Simulation summary

With GGA-PBEsol, we obtain for Ti4NiPt3Ge4 (P-43m) a longitudinal speed of sound in a polycrystal of 5.256 km/s, a transverse speed of sound in a polycrystal of 2.736 km/s and an elastic Debye temperature of 357.1 K.
Calculations on NaCl-type RbI with PET-OMAD-S (machine-learned potential) yield a longitudinal speed of sound in a polycrystal of 2.202 km/s, a transverse speed of sound in a polycrystal of 1.169 km/s and an elastic Debye temperature of 106.6 K. As measured, RbI (Fm-3m) has a longitudinal speed of sound of 2.24 km/s (B1, polycrystal), a transverse speed of sound of 1.198 km/s (298 K) and a Debye temperature of 103 K.
With GGA-PBEsol, we obtain for LaAg3Si2 (Cmmm) a longitudinal speed of sound in a polycrystal of 4.517 km/s, a transverse speed of sound in a polycrystal of 2.287 km/s and an elastic Debye temperature of 287.1 K.
With PET-OMAD-S (machine-learned potential), we obtain for ordered Ga0.5Al0.5As0.5P0.25Sb0.25 (P2) a longitudinal speed of sound in a polycrystal of 5.045 km/s, a transverse speed of sound in a polycrystal of 2.859 km/s and an elastic Debye temperature of 330.2 K.
With PET-OMat-S (machine-learned potential), we obtain for LaAgCu4 (F-43m) a longitudinal speed of sound in a polycrystal of 3.735 km/s, a transverse speed of sound in a polycrystal of 1.651 km/s and an elastic Debye temperature of 219.1 K.
Calculations on Mg3CdO4 (P-43m) with SevenNet-0 (machine-learned potential) yield a longitudinal speed of sound in a polycrystal of 6.432 km/s, a transverse speed of sound in a polycrystal of 3.150 km/s and an elastic Debye temperature of 443.3 K.
Calculations on LiTl (Pm-3m) with PET-OMAD-S (machine-learned potential) yield a longitudinal speed of sound in a polycrystal of 2.465 km/s, a transverse speed of sound in a polycrystal of 1.361 km/s and an elastic Debye temperature of 166.6 K.
Calculations on SrCaAuSb (F-43m) with PET-OMAD-S (machine-learned potential) yield a longitudinal speed of sound in a polycrystal of 3.313 km/s, a transverse speed of sound in a polycrystal of 1.811 km/s and an elastic Debye temperature of 200.0 K.
With GGA-PBEsol, we obtain for Lu3Pd6AgAu2 (C2/m) a longitudinal speed of sound in a polycrystal of 4.138 km/s, a transverse speed of sound in a polycrystal of 2.129 km/s and an elastic Debye temperature of 277.3 K.
With PET-OMat-S (machine-learned potential), we obtain for Zr3Zn (Pm-3m) a longitudinal speed of sound in a polycrystal of 4.633 km/s, a transverse speed of sound in a polycrystal of 2.642 km/s and an elastic Debye temperature of 318.9 K.
Calculations on FePSe (Pmn21) with GGA-PBEsol yield a longitudinal speed of sound in a polycrystal of 6.903 km/s, a transverse speed of sound in a polycrystal of 4.221 km/s and an elastic Debye temperature of 572.0 K.
With GGA-PBEsol, we obtain for ordered RaBa0.5Sr1.5Se3 (Cm) (remark: doubtful: it relaxed to a cell whose proportions differ from the given one's by over 8%) a longitudinal speed of sound in a polycrystal of 3.656 km/s, a transverse speed of sound in a polycrystal of 2.097 km/s and an elastic Debye temperature of 215.3 K.
With GGA-PBEsol, we obtain for V5Pt (Cmmm) a longitudinal speed of sound in a polycrystal of 5.938 km/s, a transverse speed of sound in a polycrystal of 2.941 km/s and an elastic Debye temperature of 416.0 K.
With HSEsol, we obtain for Nb2FeMn (Fm-3m) (remark: doubtful) a longitudinal speed of sound in a polycrystal of 5.023 km/s, a transverse speed of sound in a polycrystal of 2.657 km/s and an elastic Debye temperature of 353.1 K.
With GGA-PBEsol, we obtain for Pd3Al2GaO6 (C2/m) a longitudinal speed of sound in a polycrystal of 6.751 km/s, a transverse speed of sound in a polycrystal of 3.609 km/s and an elastic Debye temperature of 546.3 K.
With PET-OMAD-S (machine-learned potential), we obtain for Mg3PCl3 (Pm-3m) a longitudinal speed of sound in a polycrystal of 6.494 km/s, a transverse speed of sound in a polycrystal of 3.995 km/s and an elastic Debye temperature of 484.6 K.
With r²SCAN, we obtain for ordered NaLiZnSe1.5S0.5 (Cm) a longitudinal speed of sound in a polycrystal of 4.261 km/s, a transverse speed of sound in a polycrystal of 2.449 km/s and an elastic Debye temperature of 297.5 K.
With r²SCAN, we obtain for Cd2Zn4TeSSe4 (P1) a longitudinal speed of sound in a polycrystal of 4.122 km/s, a transverse speed of sound in a polycrystal of 2.114 km/s and an elastic Debye temperature of 241.2 K.
Calculations on Ga4AlInAs2Sb4 (C2) with PET-OMAD-S (machine-learned potential) yield a longitudinal speed of sound in a polycrystal of 4.067 km/s, a transverse speed of sound in a polycrystal of 2.267 km/s and an elastic Debye temperature of 249.0 K.
With MACE-MPA-0 (machine-learned potential), we obtain for Ba3SiO5 (P-43m) a longitudinal speed of sound in a polycrystal of 4.688 km/s, a transverse speed of sound in a polycrystal of 2.448 km/s and an elastic Debye temperature of 305.0 K.
With GGA-PBEsol, we obtain for Li2AcAlTeSe2S (P1) a longitudinal speed of sound in a polycrystal of 3.834 km/s, a transverse speed of sound in a polycrystal of 2.109 km/s and an elastic Debye temperature of 244.1 K.
Calculations on La2YFeRu2Si6 (C2) with GGA-PBEsol yield a longitudinal speed of sound in a polycrystal of 5.519 km/s, a transverse speed of sound in a polycrystal of 2.624 km/s and an elastic Debye temperature of 335.8 K.
With GGA-PBEsol, we obtain for pyrite-type PdN2 a longitudinal speed of sound in a polycrystal of 4.844 km/s, a transverse speed of sound in a polycrystal of 3.295 km/s and an elastic Debye temperature of 502.9 K.
With GGA-PBEsol, we obtain for Sc8In2AlGa (Imm2) a longitudinal speed of sound in a polycrystal of 5.439 km/s, a transverse speed of sound in a polycrystal of 3.114 km/s and an elastic Debye temperature of 371.7 K.